DFT (PBEsol) predicts that the (1 0 0) facet of Ga2AlP3 (space group I-4m2) (d_slab = 5.8 Å) has a valence band maximum below the vacuum level of 5.50 eV.
HSE06@PBE gives the (001) surface of Cs3HF2 (space group Immm) (19.2 Å film) a valence band maximum below the vacuum level of 3.65 eV.
DFT (PBEsol) gives a (11-20) slab of SrMg2CO (~8 Å thick, indexed on the ordered crystal's axes, outermost Sr replaced by Pb) a valence band maximum below the vacuum level of 3.92 eV.
BLYP gives a nanosheet of ordered W0.5Mo0.5Te2 (space group Cm) (1 monolayer) a valence band maximum below the vacuum level of 4.53 eV.
rSCAN predicts that a sheet of Ge2AsP (remark: doubtful) has a valence band maximum below the vacuum level of 5.65 eV.
SCAN predicts that the (11-20) surface of Mg2AsI (space group P3m1) (8.2 Å film) has a valence band maximum below the vacuum level of 5.07 eV.
DFT (LDA) gives a sheet of BiSb3S3Te3 (remark: doubtful) a valence band maximum below the vacuum level of 5.59 eV.
AM05 predicts that the (001) surface of rock-salt CaS (space group Fm-3m) (8.5 Å film) has a valence band maximum below the vacuum level of 4.76 eV.
vdW-DF-cx predicts that the (0 1 0) facet of AgCuS (space group Cmcm) (d_slab = 6.7 Å) has a valence band maximum below the vacuum level of 5.16 eV.
r2SCAN+rVV10 gives a nanosheet of ZrSnSSe3 (space group Cm) (1 monolayer) a valence band maximum below the vacuum level of 6.32 eV.
DFT (PBEsol) predicts that the (11-20) surface of AuSbTe2 (space group R3m) (4.2 Å film) has a valence band maximum below the vacuum level of 3.99 eV.
vdW-DF2 predicts that the (11-20) surface of InGaZnO4 (space group R3m) (5.0 Å film) has a valence band maximum below the vacuum level of 6.09 eV.
HSE06@PBE gives a nanosheet of Sb2Se2Te (space group R3m) (1 monolayer) (remark: doubtful) a valence band maximum below the vacuum level of 5.06 eV.
hybrid DFT (HSE06) gives the (1 0 0) facet of alpha-CdSO4 (space group Pmn2_1) (d_slab = 9.9 Å) a valence band maximum below the vacuum level of 8.91 eV.
DFT (PBE) gives the (0 1 0) facet of La2ScInO6 (space group P2_1/c) (d_slab = 5.7 Å) a valence band maximum below the vacuum level of 4.92 eV.
HSE06@PBE predicts that a nanosheet of ordered Sn0.5Ge0.5S0.5Se0.5 (space group P2_1/m) (1 monolayer) has a valence band maximum below the vacuum level of 5.03 eV.
PBE+D3 gives the (1 0 0) facet of SrHBr (space group P4/nmm) (d_slab = 6.3 Å) a valence band maximum below the vacuum level of 5.40 eV.
rev-vdW-DF2 predicts that a (11-20) slab of GeTe (thickness: approx. 8 Å) has a valence band maximum below the vacuum level of 4.97 eV.
When SrTiO3 (cubic perovskite, Pm-3m) is measured, the ionisation energy is 7.5 eV ((001) face, photoelectron spectroscopy). DFT (PBE) predicts that the (1 0 0) facet of tetragonal SrTiO3 (space group I4/mcm) (d_slab = 8.2 Å) has a valence band maximum below the vacuum level of 6.13 eV.
PBE+D3 gives the (11-20) facet of ordered Ga0.5Al0.5N (space group P3m1) (d_slab = 6.3 Å) a valence band maximum below the vacuum level of 5.83 eV.
HSE06+D3(BJ) gives the (1 0 0) facet of zircon-type ThGeO4 (d_slab = 10.9 Å) a valence band maximum below the vacuum level of 8.08 eV.
DFT (PBE) predicts that the (11-20) facet of ordered Si0.5Ge0.5 (space group P3m1) (6.0 Å layer with hydrogen surface passivation) has a valence band maximum below the vacuum level of 4.76 eV.
PBEsol+D3(BJ) predicts that the (11-20) facet of AlBAs2 (space group R3m) (d_slab = 16.7 Å) has a valence band maximum below the vacuum level of 4.57 eV.
RPBE gives the (11-20) facet of ordered Cd0.5Hg0.5S (space group P3m1) (d_slab = 4.2 Å) a valence band maximum below the vacuum level of 5.84 eV.